Simulation summary

Ag1 Mn1 Pt1 Sn1 [F-43m] was studied in DFT (PBE), where its magnetic moment equals 1.02 μB/atom. zinc-blende boron monophosphide was studied in LAK, where its volume equals 11.8 Å³/atom. Experiment gives it a volume of 11.68 Å³/atom (diffraction). Within LDA+U, Cu1 H2 K1 Te2 [Pm] is found to have an electron effective mass of 0.25 m_e. Within rigid-ion Morse (force field), ordered Ba0.5Sr0.5Zr0.5Ti0.5O3 [Pmm2] (biaxial ε_∥ = +4.5%, (001) plane) (remark: doubtful) is found to have a volume of 14.5 Å³/atom. La4 O9 Y2 [R3] (biaxial ε_∥ = -1%, (0001) plane) was studied in DFT (PBE), where its electron effective mass equals 1.20 m_e. Within DFT (r2SCAN), Pb2 Pd1 [I4/mcm] (under 0.5 GPa pressure) is found to have a volume of 23.3 Å³/atom. When Pb2 Pd1 (I4/mcm) at ambient pressure is measured, the volume is 22.95 Å³/atom (diffraction). ordered Al0.5Ga0.5P [P3m1] was studied in PET-OMat-S (machine-learned potential), where its formation energy equals -0.52 eV/atom. Within DFT-LDA, Hf2 N5 Nb1 Ti2 [R3m] is found to have a formation energy of -2.25 eV/atom. Hf3 O8 W1 [C2/m] was studied in AM05+U, where its density of states within about 0.4 eV of the Fermi level equals 0.523 states/eV per atom. Within DFT (PBEsol), Ga1 Zn3 [Immm] (biaxial ε_∥ = +2%, (001) plane) is found to have a density of states within about 0.2 eV of the Fermi level of 0.295 states/eV per atom and a mean Fermi velocity of 12.79 10⁵ m/s. Within DFT (PBE), Sr3Ru2O7 [I4/mmm] (-1.5% uniaxial strain along [110]) is found to have a volume of 13.4 Å³/atom. Measurements on unstrained Sr3Ru2O7 (I4/mmm) find a volume of 12.96 Å³/atom (diffraction). Within DFT (PBE), ordered Ba0.5Ca0.5TiO3 [Amm2] is found to have a theoretical band gap of 2.26 eV.